DFT results

GaYF$_6$ (No. 225), ε$_{biax}$ = -1% in the (001) plane by hybrid DFT (HSE06) => theoretical VBM–CBM gap 9.11 eV
TiOsP (P-62m) by r²SCAN+rVV10 => theoretical VBM–CBM gap 0.00 eV; vs experiment: band gap 0 eV (C22 (Fe2P type), a metal, no gap)
InRh$_2$Nb$_2$ (No. 139) by hybrid DFT (HSE06) (remark: doubtful: it relaxed to a cell whose proportions differ from the given one's by over 8%) => theoretical VBM–CBM gap 0.00 eV
KCP (No. 9) by HISS+SOC => theoretical VBM–CBM gap 4.50 eV
La$_2$Ag$_2$SiGa (No. 156) by hybrid DFT (HSE06) => theoretical VBM–CBM gap 0.00 eV
GaAl2As3 (C2221), on the lattice of GaAl2P3 by WC => theoretical VBM–CBM gap 1.26 eV
AlInCuLiSe$_4$ (No. 82) by HISS => theoretical VBM–CBM gap 2.79 eV
skippenite (Bi$_2$Se$_2$Te), ε$_{biax}$ = -0.75% in the (0001) plane by rVV10 => theoretical VBM–CBM gap 0.48 eV; vs experiment: unstrained Bi2Se2Te (alloy, R-3m): band gap 0.25 eV (ARPES at 10-80 K)
PbSnSi$_2$O$_8$ (No. 65) by hybrid DFT (HSE06) => theoretical VBM–CBM gap 2.78 eV
epsilon1-Cu$_3$Ge (No. 59), -1.5% [001] uniaxial strain, lateral dimensions fixed by DFT-PBEsol => theoretical VBM–CBM gap 0.00 eV
MnTi$_3$ (No. 71), under 1.5 GPa by hybrid DFT (HSE06) => theoretical VBM–CBM gap 0.00 eV
Sc3InN4 (I4/mmm), -2% uniaxial strain along [001] by hybrid DFT (HSE06) => theoretical VBM–CBM gap 1.67 eV
spinel Ni$_2$GeO$_4$, +2% biaxial (001) strain at constant perpendicular cell length by DFT-PBEsol => theoretical VBM–CBM gap 0.60 eV
ZnCd$_2$S$_2$Te (No. 156) by TASK => theoretical VBM–CBM gap 0.96 eV
TiAgCu2 (Fm-3m) by SCAN => theoretical VBM–CBM gap 0.00 eV
tetragonal BaO2 (I4/mmm) by DSH => theoretical VBM–CBM gap 5.47 eV
rhombohedral Sb$_2$Te$_3$ (No. 166), under +2.4% shear between [1-100] and [11-20] by HSE06+D3(BJ) (remark: doubtful: the gap is so narrow that the bands may be crossed or inverted) => theoretical VBM–CBM gap 0.03 eV; vs experiment: unstrained Sb2Te3 (tetradymite, R-3m): band gap 0.3 eV (298 K)
BiSrK (No. 129) by hybrid DFT (HSE06) => theoretical VBM–CBM gap 1.15 eV
Al$_2$GaP$_2$As (No. 156), under 0.5 GPa by evGW@r²SCAN => theoretical VBM–CBM gap 2.26 eV
ordered PbGe$_{0.5}$Sn$_{0.5}$ (No. 156), ε$_{biax}$ = -2.4% in the (0001) plane by DFT (r2SCAN) => theoretical VBM–CBM gap 0.00 eV
Nb$_3$VC$_2$N$_2$ (No. 156) by hybrid DFT (HSE06) => theoretical VBM–CBM gap 0.00 eV
TiO$_2$(B) by hybrid DFT (HSE06) => theoretical VBM–CBM gap 4.38 eV; vs experiment: band gap 3.0 eV (TiO2 (B), n-type)
ZnCdMg$_2$Te$_4$ (No. 115), +3% biaxial (110) strain at constant perpendicular cell length by N12-SX => theoretical VBM–CBM gap 2.15 eV
NbLaCa$_2$O$_6$ (No. 146) by mBEEF => theoretical VBM–CBM gap 4.30 eV